Task: estimate the optB86b-vdW result for Ta4AlC3 MAX phase.
Answer: elastic stiffness coefficient c33 382 GPa, elastic stiffness coefficient c44 178 GPa and elastic stiffness coefficient c66 149 GPa

Q: What does GGA-PBE give for Sr2Bi2O5 (space group No. 62)?
A: The E_f is -1.96 eV/atom.

Q: What does revTPSS give for hexagonal TbInO3 (space group No. 185)?
A: The lattice constant a is 6.330 Å and the lattice parameter c is 12.299 Å.
Experimentally, it has a = 6.309, c = 12.307 Å (273 K, diffraction).

Task: estimate the GGA-PBE result for monoclinic Ga2S3 (space group No. 9).
Answer: theoretical E_gap 1.68 eV
As measured, it has a band gap of 2.8 eV.

Task: estimate the GGA-PBE result for chalcopyrite CuGaSe2 (space group No. 122).
Answer: E_f -0.48 eV/atom
Experiment gives it a formation enthalpy of -316.6 kJ/mol.

Q: What does HSE06+D3 give for Ba3Dy2P4S16 (space group No. 60)?
A: The E_f is -1.40 eV/atom.

Task: estimate the SCAN result for delafossite LaCuO2 (space group No. 166) (remark: without LO-TO splitting).
Answer: highest phonon wavenumber at q = 0 (without LO–TO splitting) 658 cm⁻¹
In the lab, LaCuO2 (R-3m) shows a highest zone-centre phonon of 652 cm⁻¹ (3-layer polytype, powder, Raman).

Q: What does vdW-DF3-opt2 give for cubic ZrC?
A: The orientation-averaged shear modulus G is 168 GPa, the isotropic modulus of elasticity E is 406 GPa, the isotropic Poisson's ratio is 0.207, the elastic stiffness coefficient c11 is 488 GPa, the elastic stiffness coefficient c12 is 102 GPa and the elastic stiffness coefficient c13 is 102 GPa.
Measurements on it find a shear modulus of 178 GPa (B1, 300 K), a Young's modulus of 410 GPa (cubic), a Poisson's ratio of 0.196 (cubic, 293 K, polycrystal average from single-crystal data), a C11 of 472 GPa (cubic, single crystal, 298 K) and a C12 of 98.7 GPa (single crystal, 298 K, carbon-deficient, ZrC0.89 to ZrC0.94).

Q: What does optB88-vdW give for spodumene (LiAlSi2O6)?
A: The volume is 9.9 Å³/atom.
In experiments on it, the volume is 9.76 Å³/atom (298 K, diffraction).

Task: estimate the B3LYP result for AgPd(IO3)3 (space group P-1) (remark: it relaxed far from the starting structure).
Answer: theoretical minimum direct band gap 3.63 eV

Q: What does PBE+D3 give for kesterite Cu2ZnGeSe4?
A: The volume is 21.6 Å³/atom.
In experiments on Cu2ZnGeSe4 (I-42m), the volume is 21.73 Å³/atom (diffraction).

Task: estimate the r²SCAN result for TbPO4 (space group I41/amd).
Answer: static dielectric constant κ 8.7
In the lab, it shows a static permittivity of 8.5 (ceramic, microwave frequency).

Q: What does rVV10 give for rock-salt RbF (space group Fm-3m)?
A: The compression modulus is 32 GPa.
Measurements on it find a bulk modulus of 30.1 GPa (4.2 K).

Task: estimate the r²SCAN result for C14 YOs2.
Answer: E_f -0.33 eV/atom
Experiment gives it a formation enthalpy of -74.4 kJ/mol (powder, direct synthesis calorimetry at 1473 K).

Task: estimate the r²SCAN result for tetragonal WSi2.
Answer: lattice constant a 3.212 Å and lattice parameter c 7.803 Å
In the lab, it shows a = 3.212, c = 7.88 Å (tetragonal).

Q: What does DFT-LDA give for beta-K3AlF6?
A: The E_f is -3.40 eV/atom.
As measured, K3AlF6 (I41/a) has a formation enthalpy of -3358.1 kJ/mol.